Computed values

HSE06 hybrid DFT run on monoclinic P₂Se₅ [No. 14] finished: ΔEf = -0.1 eV atom⁻¹
DFT (PBEsol) run on hexagonal Nd₃Ga₃Ge₂O₁₀S₃ [No. 190] finished: cell length a = 10.019 angstrom, unit-cell edge length c = 7.319 angstrom [lab value: a = 10.016, c = 7.337 Å (hexagonal, single crystal)]
HSE06+D3 run on jamesonite Pb₄FeSb₆S₁₄ (remark: D3 may have made this false; in its own antiferromagnetic order) finished: net magnetic moment μ = 0.0 Bohr magnetons per atom
SCAN run on perovskite YTiO3 [Pnma] finished: ΔEf = -3.6 eV atom⁻¹
r2SCAN meta-GGA run on antifluorite Na₂S [No. 225] finished: bulk elastic modulus = 31 GPa [lab value: bulk modulus = 49.4 GPa (antifluorite, isothermal, literature value used as model input)]
r2SCAN0 run on PbO-type FeTe (remark: in its own antiferromagnetic order) finished: net magnetic moment μ = 0.0 Bohr magnetons per atom
optB88-vdW run on orthorhombic BaZnF₄ [No. 36] finished: isotropic shear modulus = 25.2 GPa, Young's modulus (isotropic average) = 66.1 GPa, aggregate Poisson's ratio = 0.314, stiffness matrix element C11 = 132 GPa, stiffness matrix element C12 = 44.7 GPa, stiffness matrix element C13 = 63.8 GPa
BEEF-vdW run on SrMgSnSe4 [Fdd2] finished: ΔEf = -1.1 eV atom⁻¹
revPBE run on olivine-type LiMgPO₄ finished: ΔEf = -2.4 eV atom⁻¹
vdW-DF3-opt2 run on cubic BaSnO₃ [No. 221] finished: ΔEf = -2.4 eV atom⁻¹
r2SCAN+U, at 300 K with vibrations run on infinite-layer LaNiO₂ finished: average volume per atom = 13 A^3/atom
MS2 run on orthorhombic CaMgSi [No. 62] finished: cell length a = 7.436 angstrom, b = 4.405 angstrom, unit-cell edge length c = 8.272 angstrom [lab value: a = 7.441, b = 4.41, c = 8.292 Å (100 K, diffraction, on the paper's own axes)]
DFT (PBE) run on tetragonal InPS₄ [No. 82] finished: cell length a = 5.860 angstrom, unit-cell edge length c = 9.147 angstrom [lab value: a = 5.623, c = 9.058 Å (diffraction)]
HSE06 hybrid DFT run on monoclinic CsH₂PO₄ [No. 11] finished: theoretical band-gap energy = 6.9 eV
BLYP run on 6H-Ba₃ZnSb₂O₉ finished: cell length a = 6.006 angstrom, unit-cell edge length c = 14.871 angstrom [lab value: a = 5.854, c = 14.45 Å (diffraction)]
optB88-vdW run on cubic Pd₂MnSn [No. 225] finished: net magnetic moment μ = 1.0 Bohr magnetons per atom [lab value: saturation moment per atom = 1.058 μB (saturation magnetisation)]
SCAN run on orthorhombic K₂PdSe₁₀ [No. 55] finished: ΔEf = -0.5 eV atom⁻¹
PBE0 run on spinel Ag₂MoO₄ finished: theoretical band-gap energy = 4.4 eV [lab value: optical gap = 3.38 eV (the highest of five samples, the lowest being 3.30 eV, at an unstated temperature, by diffuse reflectance, on a powder)]
r2SCAN meta-GGA run on ZrI3 [Pmmn] finished: crystal cohesive energy = 3.49 eV atom⁻¹
G₀W₀@HSE06 with spin-orbit coupling run on MnPS3 [C2/m], on the r2SCAN+rVV10 structure finished: theoretical band-gap energy = 3.7 eV [lab value: band gap = 3.0 eV (monoclinic)]
r2SCAN meta-GGA run on rock-salt EuTe [Fm-3m] finished: spin contribution to the Eu magnetic moment = 6.89 Bohr magnetons [lab value: ordered moment = 6.94 μB (NaCl type, for Eu, extrapolated to 0 K)]
DFT (PBEsol) run on orthorhombic CsSCN [No. 62] finished: ΔEf = -0.4 eV atom⁻¹ [lab value: formation enthalpy = -50 kcal/mol (298 K, thiocyanate)]
r2SCAN+D3 run on C15 TaCo₂ [No. 227] finished: spin contribution to the Co magnetic moment = 1.50 Bohr magnetons
G₀W₀@PBE run on cubic Ba₂ZnWO₆ [No. 225], on the r2SCAN structure finished: theoretical min. direct gap = 4.69 eV